{"compound": "gallium arsenide (GaAs)", "space_group": "F-43m, cubic", "system": "under uniaxial tension along [100], all other stress components relaxed", "method": "HSE06 on r²SCAN geometries", "remark": "on a coarse k-mesh that may miss the band edges", "energy gap E_g at the strain of maximum r2SCAN stress [eV]": 0.00}
{"compound": "AlN", "space_group": "P63mc", "system": "wurtzite structure, in uniaxial strain normal to (0001), lateral lattice held", "method": "HSE06 on r²SCAN geometries", "remark": "on a coarse k-mesh that may miss the band edges", "energy gap E_g at the strain of maximum r2SCAN stress [eV]": 3.80}
{"compound": "carbon (C)", "space_group": "Fd-3m, cubic", "system": "[100] tensile test at a constant confining pressure of 4 GPa, other stresses relaxed, stress and strain measured from the hydrostatically compressed state", "method": "r²SCAN", "remark": "on a k-mesh that may miss the band edges", "calculated E_g at 12.5% strain in tension [eV]": 2.59, "calculated E_g at 15% strain in tension [eV]": 2.31, "calculated E_g at 17.5% strain in tension [eV]": 2.04, "calculated E_g at 20% strain in tension [eV]": 1.80, "calculated E_g at 22.5% strain in tension [eV]": 1.56, "calculated E_g at 25% strain in tension [eV]": 1.35}
{"compound": "lithium niobate (LiNbO3)", "space_group": "R3c, rhombohedral", "system": "structure type LiNbO3, compressive load ∥ [10-10], other σ_ij = 0", "method": "r²SCAN", "remark": "on a k-mesh that may miss the band edges; past the peak, where the crystal may have given way; past the first instability in r2SCAN", "calculated band gap at 22.5% compressive strain [eV]": 2.39}
{"compound": "lithium tantalate (LiTaO3)", "space_group": "R3c, rhombohedral", "system": "structure type LiNbO3, compressive load ∥ [10-10], other σ_ij = 0", "method": "HSE06 on r²SCAN geometries", "remark": "past the first instability in r2SCAN; on a coarse k-mesh that may miss the band edges", "energy gap E_g at the strain of maximum r2SCAN stress [eV]": 3.99}
{"compound": "MgO (B1) Σ17[001](530) STGB", "method": "HSE", "remark": "from thin grains and few k-points, so it can be tenths of an eV off; a lower structure may exist", "calculated electronic band gap [eV]": 4.93, "highest occupied state energy referenced to the bulk valence-band maximum [eV]": 0.01, "lowest unoccupied state energy referenced to the bulk conduction-band minimum [eV]": -1.59}
{"compound": "Σ3 (55-1)/(117) asymmetric tilt boundary with a [1-10] tilt axis in diamond-structured Ge", "method": "HSE", "remark": "from thin grains and few k-points, so it can be tenths of an eV off; the two grains' band edges are offset, which narrows the gap; may depend on the cell's size", "calculated electronic band gap [eV]": 0.54, "highest occupied state energy referenced to the bulk valence-band maximum [eV]": -0.12, "lowest unoccupied state energy referenced to the bulk conduction-band minimum [eV]": -0.21}
{"compound": "indium phosphide (InP)", "space_group": "F-43m, cubic", "system": "[11-2] shear on (111) at fixed hydrostatic p = 4 GPa, other σ_ij relaxed, σ and ε taken with respect to the unsheared state at p", "method": "r²SCAN", "remark": "on a k-mesh that may miss the band edges", "calculated band-gap energy under 38.5% shear deformation [eV]": 0.00, "calculated band-gap energy under 42% shear deformation [eV]": 0.00}
{"compound": "niobium phosphide (NbP)", "space_group": "I4_1md, tetragonal", "system": "unsupported (112) film with a thickness of 0.44 nm, made, thickness: 4 atomic layers, surfaces: nonequivalent, top termination: Nb", "experiment": "undoped NbP (non-centrosymmetric tetragonal, I41md): band gap 0 eV (metallic, no gap)", "method": "r²SCAN", "calculated band gap energy E_g [eV]": 0.13}
{"compound": "silicon (Si)", "space_group": "Fd-3m, cubic", "system": "ordered alloy with B substituting for 1 of 32 Si atoms, neutral Si31B supercell, space group I-43m, (111)[11-2] shear, all other stress components relaxed", "method": "HSE06 on r²SCAN geometries", "remark": "on a coarse k-mesh that may miss the band edges", "E_g at the highest stress reached in r2SCAN (highest filled to lowest empty state, 0 if the impurity supplies carriers) [eV]": 0.00}
{"compound": "silicon carbide (SiC)", "space_group": "F-43m, cubic", "system": "shear plane (111), shear direction [-1-12], remaining stresses zero", "method": "HSE06 on r²SCAN geometries", "remark": "on a coarse k-mesh that may miss the band edges", "energy gap E_g at the strain of maximum r2SCAN stress [eV]": 0.04}
{"compound": "calcium fluoride (CaF2)", "space_group": "Fm-3m, cubic", "system": "cubic fluorite, shear plane (001), shear direction [110], all other σ_ij = 0", "method": "HSE06 on r²SCAN geometries", "remark": "past the first instability in r2SCAN; on a coarse k-mesh that may miss the band edges", "energy gap E_g at the strain of maximum r2SCAN stress [eV]": 9.28}
{"compound": "free-standing monolayer MoSSe (Janus 2H)", "method": "G0W0@r²SCAN", "calculated electronic band gap [eV]": 2.33}
{"compound": "free-standing monolayer GaS", "method": "dielectric-dependent range-separated hybrid r²SCAN", "calculated electronic band gap [eV]": 4.29}
{"compound": "gallium nitride (GaN)", "space_group": "P6_3mc, hexagonal", "system": "ordered alloy with Sc substituting for 1 of 2 Ga atoms, wurtzite, charge-neutral GaScN2 supercell, space group P3m1, Sc occupying entire (0001) planes, uniaxial tension along [0001], other stress components relaxed", "method": "HSE06 on r²SCAN geometries", "remark": "on a coarse k-mesh that may miss the band edges", "E_g at the highest stress reached in r2SCAN (highest filled to lowest empty state, 0 if the impurity supplies carriers) [eV]": 2.56}
{"compound": "zinc oxide (ZnO)", "space_group": "P6_3mc, hexagonal", "system": "wurtzite-type, sheared along [1-100] on (0001) with the remaining stresses relaxed to zero", "method": "HSE06 on r²SCAN geometries", "remark": "on a coarse k-mesh that may miss the band edges", "energy gap E_g at the strain of maximum r2SCAN stress [eV]": 2.22}
{"compound": "the (031) twin boundary in monoclinic HfO2", "method": "GGA-PBEsol", "remark": "from thin grains and few k-points, so it can be tenths of an eV off", "calculated electronic band gap [eV]": 3.48}
{"compound": "free-standing monolayer WS2 (2H) under 2% biaxial tension", "method": "dielectric-dependent range-separated hybrid r²SCAN", "calculated electronic band gap [eV]": 2.42}
{"compound": "free-standing monolayer arsenene (buckled honeycomb)", "method": "dielectric-dependent range-separated hybrid r²SCAN", "calculated electronic band gap [eV]": 3.08}
{"compound": "lanthanum oxide (La2O3)", "space_group": "P-3m1, trigonal", "system": "A-type structure, in shear on (0001) along [-12-10], other stresses relaxed", "method": "r²SCAN", "remark": "the indices depend on the axes' setting, which may be turned 180° about c from the usual one; on a k-mesh that may miss the band edges", "calculated band-gap energy under 0% shear deformation [eV]": 4.22, "calculated band-gap energy under 1.4% shear deformation [eV]": 4.21, "calculated band-gap energy under 3.5% shear deformation [eV]": 4.18, "calculated band-gap energy under 7% shear deformation [eV]": 4.11, "calculated band-gap energy under 10.5% shear deformation [eV]": 4.06, "calculated band-gap energy under 14% shear deformation [eV]": 4.01}
{"compound": "Al2O3", "space_group": "R-3c", "system": "corundum-type structure, in shear on (0001) along [-1100], other stresses relaxed", "method": "HSE06 on r²SCAN geometries", "remark": "past the first instability in r2SCAN; on a coarse k-mesh that may miss the band edges", "energy gap E_g at the strain of maximum r2SCAN stress [eV]": 6.93}
{"compound": "sodium chloride (NaCl)", "space_group": "Fm-3m, cubic", "system": "cleavage along the (110) plane, cleavage across an interplanar gap of 1.98 Å, exposing Na and Cl atoms on each side", "method": "r²SCAN", "remark": "on a k-mesh that may miss the band edges", "calculated E_g with the two halves rigidly pulled apart by 1.05 Å [eV]": 5.28, "calculated E_g with the two halves rigidly pulled apart by 1.4 Å [eV]": 5.07, "calculated E_g with the two halves rigidly pulled apart by 1.9 Å [eV]": 4.85, "calculated E_g with the two halves rigidly pulled apart by 2.6 Å [eV]": 4.70, "calculated E_g with the two halves rigidly pulled apart by 3.6 Å [eV]": 4.70}
{"compound": "gallium oxide (Ga2O3)", "space_group": "C2/m, monoclinic", "system": "β-gallia structure, lattice parameters b < c < a, monoclinic angle 104°, compressed in the [010] direction with transverse and shear stresses relaxed", "method": "r²SCAN", "remark": "on a k-mesh that may miss the band edges; past the first instability in r2SCAN", "calculated band gap at 12% compressive strain [eV]": 2.86, "calculated band gap at 14% compressive strain [eV]": 2.60, "calculated band gap at 16% compressive strain [eV]": 2.35, "calculated band gap at 18% compressive strain [eV]": 2.00, "calculated band gap at 20% compressive strain [eV]": 1.62, "calculated band gap at 22% compressive strain [eV]": 1.17}
{"compound": "germanium telluride (GeTe)", "space_group": "R3m, rhombohedral", "system": "cleavage along the (11-20) plane, polar rhombohedral structure, cut between atomic planes 2.09 Å apart, with Ge and Te outermost on both sides", "method": "r²SCAN", "remark": "on a k-mesh that may miss the band edges", "calculated E_g with the two halves rigidly pulled apart by 1.4 Å [eV]": 0.51, "calculated E_g with the two halves rigidly pulled apart by 1.9 Å [eV]": 0.52, "calculated E_g with the two halves rigidly pulled apart by 2.6 Å [eV]": 0.53, "calculated E_g with the two halves rigidly pulled apart by 3.6 Å [eV]": 0.56}